DFT results

HfN (#194) by r2SCAN → V/N 11.6 Å3/atom [measured: HfN (Fm-3m): volume = 11.53 Å³/atom (diffraction)]
Ag4Br5Na (#139) by DD-RSH-CAM → calculated E_g (direct) 4.602 eV
CoHfP (#189) by PBEsol+DMFT → highest long-lived on-site d-electron moment in the paramagnetic (PM) phase 0.204 Bohr magnetons, maximum instantaneous local moment of a d shell 1.401 Bohr magnetons, quasiparticle mass renormalization 1.331
B8CaHfNb2 (#71) by LDA → average DOS within approximately ±0.4 eV of the Fermi level 0.157 states/eV per atom
HfLi2Se5Sr2 (#12), -0.5% biaxial strain parallel to (001) by PBEsol → calculated E_gap 0.49 eV
LaO8V2Y (#119) by r2SCAN+D3(BJ) → average ε_∞ 3.968, orientationally averaged refractive index in the long-wavelength limit 1.992, birefringence (n_e − n_o) 0.193
CuMoTiV (#216) by M06-SX → average DOS within approximately ±0.2 eV of the Fermi level 0.615 states/eV per atom, Fermi-surface average of v_F 5.219 10⁵ m/s
CdZrO3 (Pnma) by r2SCAN (remark: without LO-TO splitting) → top zone-centre optical mode 753 cm-1
tetradymite (Bi2Te2S) (R-3m), +3.38% shear strain between [1-100] and [0001] by GW (G0W0@HSE06) → calculated E_gap 0.81 eV [measured: unstrained Bi2Te2S (R-3m): band gap = 0.22 eV (polycrystal, from the Seebeck coefficient against temperature)]
Au2S4SiZn (#121) by WC → formation enthalpy -0.33 eV per atom
MnPt4 (I4/m) by r2SCAN (remark: not the ground state) → formation enthalpy -0.34 eV per atom
In2Mg6O (#123) by HSE06 → min. optical phonon freq. at Γ (imag. as negative) 86.39 cm-1
V5Sn (Cmmm) by PET-MAD-S 1.6 (machine-learned potential) → min. optical phonon freq. at Γ (imag. as negative) 122.9 cm-1
Cl6MoNa (#148), +2% uniaxial deformation along [0001] by sX-LDA → net spin moment 0.12 μ_B/atom
I4InNa2Tl (#10) by r2SCAN → formation enthalpy -1.16 eV per atom
MgSbZr (#129) by LDA → calculated E_gap 0.00 eV
BaRhPO6 (P312) by LDA → net spin moment 0.00 μ_B/atom
Nb2Si (#140) by optB86b-vdW (remark: doubtful: it includes the strain energy of another functional's geometry) → formation enthalpy -0.57 eV per atom
AsGa3N2 (#156) by r2SCAN-L → V/N 14.9 Å3/atom
CaGaMgO6Pt (#146) by PBEsol → S-wave velocity of the polycrystalline material 3.145 km s⁻¹, Debye temperature (elastic) 474.2 K
Ti2CSi (P63/mmc) by HSE06 → min. optical phonon freq. at Γ (imag. as negative) 123.5 cm-1
Au2HgSSe3Sn (#8) by r2SCAN → formation enthalpy -0.18 eV per atom
F4La4SSe3 (#42) by PBEsol → V/N 20.3 Å3/atom
InKS (#11), +2% biaxial strain parallel to (001) by r2SCAN (remark: without LO-TO splitting) → top zone-centre optical mode 221 cm-1